First-principles data

| compound | symmetry | case | functional | remark | result | experimental value |
|---|---|---|---|---|---|---|
| MnPtPd2 | P4/mmm | - | DFT-PBEsol | without LO-TO splitting | highest zone-center phonon 228 cm⁻¹ | - |
| Ba2SrWO6 | C2/m | - | revM06 | - | calculated smallest direct gap 6.430 eV | - |
| TlRbLi2TeSe | Pm | biaxially strained by -1.5% in the (001) plane | DFT-HSE06 | - | calculated smallest direct gap 2.166 eV | - |
| InAl4Sb4As | I-4 | - | DFT-r2SCAN | - | formation energy -0.31 eV per atom | - |
| Hf3PtCu2Zn3 | P-62m | - | WC | - | density of states within about 0.2 eV of the Fermi level 0.826 states/eV per atom | - |
| AsFCl2 | Cm | - | PBE0 | - | calculated smallest direct gap 5.544 eV | - |
| Sc2Te3 | Fddd | +1.5% biaxial strain parallel to (100), zero out-of-plane strain | DFT-HSE06 | - | calculated smallest direct gap 0.804 eV; energy relative to the unstrained cell 3.886 meV/atom; mean in-plane stress, positive in tension 1.317 GPa | - |
| C20H14MnO10 | P-1 | - | rVV10 | - | largest spin moment on one atom 4.226 μB | - |
| Cd7S5SeTe | R3m | - | DFT-HSE06 | - | density of states within about 0.4 eV of the Fermi level 0.067 states/eV per atom | - |
| SOI2 | P21/m | - | r²SCAN+D3(BJ) | - | volume 30.6 Å³ per atom | - |
| Mg6Si2NF | Fm-3m | - | SG4 | - | volume 15.4 Å³ per atom | - |
| Cs2NiBrCl5 | I4mm | biaxially strained by -1.2% in the (001) plane | MS0 | - | calculated smallest direct gap 1.249 eV | - |
| Ag3Sn | P63/mmc | biaxially strained by +0.8% in the (10-10) plane | PET-OMat-S (machine-learned potential) | - | volume 19.5 Å³ per atom | unstrained Ag3Sn (Pmmn): volume = 18.49 Å³/atom (diffraction) |
| C4H10N2S4 | P21/c | - | r²SCAN+D4 | - | electron effective mass 1.33 electron masses | - |
| TiRhP | Pnma | - | DFT-PBEsol | - | density of states within about 0.4 eV of the Fermi level 0.390 states/eV per atom; shear modulus (Hill average) 114.9 GPa; Young's modulus (Hill average) 295.3 GPa; Poisson's ratio (Hill average) 0.284; longitudinal speed of sound in a polycrystal 7.137 km/s; transverse speed of sound in a polycrystal 3.917 km/s | - |
| Ni8As2P | C2/m | biaxially strained by +1.6% in the (001) plane | SOGGA | - | density of states within about 0.4 eV of the Fermi level 0.573 states/eV per atom | - |
| Zr2WRu3Si3 | Amm2 | biaxially strained by -3% in the (001) plane | DFT-r2SCAN | - | density of states within about 0.2 eV of the Fermi level 0.496 states/eV per atom; energy relative to the unstrained cell 35.22 meV/atom; mean in-plane stress, positive in tension -13.00 GPa | - |
| Ni2AgPb | I4/mmm | - | DFT-r2SCAN | - | formation energy 0.22 eV per atom | - |
| Ge2PtSe2Te2 | C2/m | - | TASK | doubtful | hole mass (harmonic mean over directions) 0.369 m_e | - |
| CdHgSi2P4 | I-4 | on the lattice of MgHgSi2P4 | HISS | - | electron effective mass 0.38 electron masses | - |
| U2PN2 | P-3m1 | - | DFT (LDA) | - | formation energy -1.51 eV per atom | - |
| SeO2 | Fm-3m | - | optB88-vdW | - | calculated band gap 0.44 eV | - |
| MgZn3Se4 | Pm | - | PET-OMAD-S (machine-learned potential) | - | volume 23.3 Å³ per atom | - |
| Al5PAs3Sb | C222 | C2 order with 40% unlike pairs | DFT-PBEsol | - | bulk modulus 70 GPa | - |